InScO3 [R32] by GGA-PBE → calculated maximum gap around the Fermi energy 2.755 eV, calculated gap between the highest occupied and lowest unoccupied levels 2.755 eV
Al4TeSe2S [P3m1] by HSE06@PBE → calculated maximum gap around the Fermi energy 1.172 eV, calculated gap between the highest occupied and lowest unoccupied levels 1.172 eV
GaAl2As3 [Imm2], neutral interstitial Li atom, 30-atom supercell by PBE+D3(BJ) → calculated maximum gap around the Fermi energy 1.391 eV, calculated gap between the highest occupied and lowest unoccupied levels 0.000 eV
layered LiCoO2 [R-3m], Ca substituting for Li, 1 in 7 by WC (remark: doubtful: the moment doesn't fit the electron count, so bands are partly filled on this k-mesh) → calculated maximum gap around the Fermi energy 0.724 eV, calculated gap between the highest occupied and lowest unoccupied levels 0.000 eV
InAl2As2Sb [Imm2], neutral interstitial H atom, 30-atom supercell by r²SCAN → calculated maximum gap around the Fermi energy 0.969 eV, calculated gap between the highest occupied and lowest unoccupied levels 0.000 eV
ScInAl2N4 [I-4] by GGA-PBEsol → calculated maximum gap around the Fermi energy 2.543 eV, calculated gap between the highest occupied and lowest unoccupied levels 2.543 eV
Mo4S3Se2Te3 [Cm] by HSE06@PBE → calculated maximum gap around the Fermi energy 0.974 eV, calculated gap between the highest occupied and lowest unoccupied levels 0.974 eV
In2GaAlO6 [P-6m2], neutral vacant In site, 30-atom supercell by HSE → calculated maximum gap around the Fermi energy 2.522 eV, calculated gap between the highest occupied and lowest unoccupied levels 0.202 eV, total spin moment ms of the cell 3 Bohr magnetons, largest atomic spin magnetic moment 0.355 Bohr magnetons
LaBiO2I2, sheet by HSE06@PBE → calculated maximum gap around the Fermi energy 2.367 eV, calculated gap between the highest occupied and lowest unoccupied levels 2.367 eV
sphalerite (zinc(II) sulfide) by PBE+D3(BJ) → calculated maximum gap around the Fermi energy 2.215 eV, calculated gap between the highest occupied and lowest unoccupied levels 2.215 eV; vs lab value: band gap 3.6 eV (sphalerite)
ordered Ga0.2Al0.8Sb [Cm], Sb-site S (next to 4 Al), site fraction 1/15 by GGA-PBE → calculated maximum gap around the Fermi energy 0.578 eV, calculated gap between the highest occupied and lowest unoccupied levels 0.000 eV; vs lab value: Ga0.2Al0.8Sb (alloy, F-43m): band gap 1.49 eV (300 K, cast ingot, p-type 8.6e17 to 2.8e18 cm-3, optical)
chalcopyrite CuGaSe2 [I-42d], Te substituting for Se, 1 in 20 by GLLB-SC → calculated maximum gap around the Fermi energy 1.027 eV, calculated gap between the highest occupied and lowest unoccupied levels 1.027 eV; vs lab value: undoped CuGaSe2 (chalcopyrite, I-42d): band gap 1.7 eV (direct)
ScBi2FeO6 [R3] by HSEsol (remark: not the ground state) → calculated maximum gap around the Fermi energy 3.518 eV, calculated gap between the highest occupied and lowest unoccupied levels 3.518 eV, largest atomic spin magnetic moment 3.983 Bohr magnetons
Ge3Si3N8 [P-6], O substituting for N (next to 3 Ge), 1 in 16 by PBEsol0 → calculated maximum gap around the Fermi energy 3.862 eV, calculated gap between the highest occupied and lowest unoccupied levels 0.000 eV
ordered W0.75Mo0.25S2 [P-6m2], neutral Mo-on-W antisite (site 2 of 2), 36-atom supercell by HSE06@PBE → calculated maximum gap around the Fermi energy 1.406 eV, calculated gap between the highest occupied and lowest unoccupied levels 1.406 eV; vs lab value: W0.75Mo0.25S2 (alloy, P63/mmc): band gap 2.27 eV (1 layer, 300 K, scanning tunnelling spectroscopy)
Ga2Al2P3As [Cm], Si substituting for As, 1 in 4 by PBE+D3(BJ) → calculated maximum gap around the Fermi energy 1.142 eV, calculated gap between the highest occupied and lowest unoccupied levels 0.000 eV
LiBiPb2O6 [R3] by HSE06@PBE → calculated maximum gap around the Fermi energy 1.424 eV, calculated gap between the highest occupied and lowest unoccupied levels 1.424 eV
ordered Ga0.5Al0.5Sb [P3m1], neutral Al-on-Ga antisite, 36-atom supercell by r²SCAN → calculated maximum gap around the Fermi energy 0.608 eV, calculated gap between the highest occupied and lowest unoccupied levels 0.608 eV
ordered In0.25Ga0.75N [P3m1], Ga-site Mn (site 2 of 3), 8.33% Mn-doped by PBE0 → calculated maximum gap around the Fermi energy 0.924 eV, calculated gap between the highest occupied and lowest unoccupied levels 0.000 eV, total spin moment ms of the cell 4 Bohr magnetons, largest atomic spin magnetic moment 3.902 Bohr magnetons; vs lab value: In0.25Ga0.75N (alloy, wurtzite, P63mc): band gap 2.71 eV (film, spectroscopic ellipsometry)
SnSSe [P3m1], -1.2% biaxial strain in the (0001) plane by HSEsol → calculated maximum gap around the Fermi energy 1.553 eV, calculated gap between the highest occupied and lowest unoccupied levels 1.553 eV; vs lab value: SnSSe (alloy, P-3m1): band gap 1.59 eV (nanostructure, diffuse reflectance)
WMoO4 [P-6m2], Cl substituting for O (next to 3 W), 25% Cl by GGA-PBE → calculated maximum gap around the Fermi energy 0.248 eV, calculated gap between the highest occupied and lowest unoccupied levels 0.000 eV
ordered Zr0.5Ti0.5S2 [P-3m1], neutral Zr-on-Ti antisite, 24-atom supercell by HSE03 → calculated maximum gap around the Fermi energy 0.853 eV, calculated gap between the highest occupied and lowest unoccupied levels 0.853 eV
Al8As7Sb [C2] by HSE → calculated maximum gap around the Fermi energy 1.949 eV, calculated gap between the highest occupied and lowest unoccupied levels 1.949 eV
Al2PAs [Pm] by rSCAN → calculated maximum gap around the Fermi energy 1.693 eV, calculated gap between the highest occupied and lowest unoccupied levels 1.693 eV